First-principles data

| Formula | Symmetry | Case | Method | Remark | Result | observed |
|---|---|---|---|---|---|---|
| Rb2KTlI4 | P2/m | - | GGA-PBEsol | - | cell volume per atom 45.2 Å3/atom | - |
| Al3AsSb2 | Imm2 | - | PET-MAD-S 1.6 (machine-learned potential) | - | E_f -0.36 eV atom⁻¹ | - |
| Fe2BiSbO8 | Immm | - | HISS | not the ground state; doubtful | theoretical band-gap energy 2.73 eV | - |
| Y3PdAg2 | P4/mmm | - | TM | - | mean density of states in a window of roughly ±0.2 eV centred on EF 0.731 states/eV per atom | - |
| CuAlI4 | I-4 | - | TPSSh | - | theoretical direct gap Eg,dir 3.586 eV | - |
| cubic CaGeO3 perovskite | Pm-3m | - | r²SCAN | - | average ε∞ 3.949; orientationally averaged refractive index in the long-wavelength limit 1.987; signed birefringence (nε − nω) 0.000 | - |
| Sc3Au2Cu | P4/mmm | - | LAK | - | mean density of states in a window of roughly ±0.2 eV centred on EF 0.613 states/eV per atom | - |
| rocksalt MgTe | - | - | TM | - | energy per atom referenced to the R3m structure -16.19 meV/atom | - |
| α-V2O5 | Pmmn | +4.5% uniaxial strain along [010] | GGA-PBEsol | - | lowest zone-centre optic mode frequency (negative when imaginary) 68.36 1/cm | - |
| Fe2Ni3Au | P4/mmm | - | r²SCAN | doubtful: it relaxed to a cell whose proportions differ from the given one's by over 8%; without LO-TO splitting | highest-frequency Γ mode without LO–TO splitting 269 1/cm | - |
| TiIrCu | Cmcm | - | GGA-PBEsol | - | E_f -0.47 eV atom⁻¹ | - |
| CsScO2 | P6_3/mmc | - | HSE | - | second-order elastic constant C13 31.45 GPa; second-order elastic constant C33 201.2 GPa; second-order elastic constant C44 28.20 GPa; Poisson's ratio (Hill) 0.275; vL (polycrystal) 5.635 km/s; isotropic aggregate VS 3.138 km/s | - |
| MoPt2Au2 | P-3m1 | - | MACE-MPA-0 (machine-learned potential) | - | lowest zone-centre optic mode frequency (negative when imaginary) 24.14 1/cm | - |
| Hf5SnSe12 | F222 | - | r²SCAN | - | hole effective mass (harmonic mean over directions) 0.572 m₀; modulus of rigidity (Hill average) 24.53 GPa; Young's modulus E in the Hill approximation 61.97 GPa; max. Γ phonon freq. (computed cell) 241.9 1/cm; Poisson's ratio (Hill) 0.263; vL (polycrystal) 3.332 km/s | - |
| WMo2 | P-1 | +3% biaxial (010) strain at constant perpendicular cell length | EAM (force field) | without LO-TO splitting | highest-frequency Γ mode without LO–TO splitting 256 1/cm | - |
| Ti2CuAg3 | P-6m2 | - | HSE | - | cell volume per atom 16.2 Å3/atom | - |
| LaYAg2 | Amm2 | - | GAM | doubtful: it relaxed to a cell whose proportions differ from the given one's by over 8% | E_f -0.07 eV atom⁻¹ | - |
| Ga3N2As | I-4m2 | - | GGA-PBEsol | - | (ρλ)_c 175.2 10⁻¹⁶ Ω m² | - |
| B3As2Sb | P3m1 | -2.25% (10-10) biaxial strain | GGA-PBEsol | without LO-TO splitting | highest-frequency Γ mode without LO–TO splitting 732 1/cm | - |
| CaLa2InN | P4/mmm | - | GGA-PBEsol | - | second-order elastic constant C33 106.4 GPa; second-order elastic constant C44 44.77 GPa; ħω_p (directional average) 2.282 eV; intraband plasma frequency ωp (E ∥ ab) 2.328 eV; orientation-averaged ρλ product 33.05 10⁻¹⁶ Ω m²; resistivity–mean free path product in the basal plane 32.66 10⁻¹⁶ Ω m² | - |
| Ge2InSbSe5 | R3m | - | r2SCAN+rVV10 | doubtful: differences from other cells or methods may come from unequal k-meshes, smearings or other settings | second-order elastic constant C44 12.36 GPa | - |
| SiO2 | I41/amd | - | LC-ωPBE | - | theoretical direct gap Eg,dir 15.24 eV | SiO2 (P42/mnm): optical gap 8.75 eV (single crystal, 290 K, optical absorption threshold) |
| In2AlNSb2 | P3m1 | - | r2SCAN+rVV10 | - | cell volume per atom 25.7 Å3/atom | - |
| Nb5Pd | Cmmm | +2% (010) biaxial strain | GGA-PBEsol | without LO-TO splitting | highest-frequency Γ mode without LO–TO splitting 224 1/cm | - |
| ScAgSiSn | Pmmm | - | r²SCAN | - | E_f -0.24 eV atom⁻¹ | - |
| Ga2AlSb3 | I-4m2 | +2.4% uniaxial strain along [100] | PBEsol+D3 | - | theoretical band-gap energy 0.23 eV | - |
| Ag3AuAl4 | I4mm | - | PET-OMAD-S (machine-learned potential) | - | max. Γ phonon freq. (computed cell) 319.7 1/cm | - |
| SrYPt2Zn | F222 | - | AM05 | - | cell volume per atom 22.3 Å3/atom | - |
| BeAg2SnSe4 | I-42m | - | GGA-PBEsol | without LO-TO splitting | highest-frequency Γ mode without LO–TO splitting 501 1/cm | - |
| Eu2Cu2In | Immm | - | PET-OMat-S (machine-learned potential) | - | modulus of rigidity (Hill average) 21.98 GPa; Young's modulus E in the Hill approximation 56.65 GPa; Poisson's ratio (Hill) 0.289; vL (polycrystal) 3.118 km/s; isotropic aggregate VS 1.699 km/s; Debye temperature from elastic wave velocities 196.1 K | - |
| Hf3C2N | P-3m1 | - | HSE | - | lowest zone-centre optic mode frequency (negative when imaginary) 103.2 1/cm | - |
| AuAg2In | F222 | - | SevenNet-0 (machine-learned potential) | - | cell volume per atom 19.0 Å3/atom | - |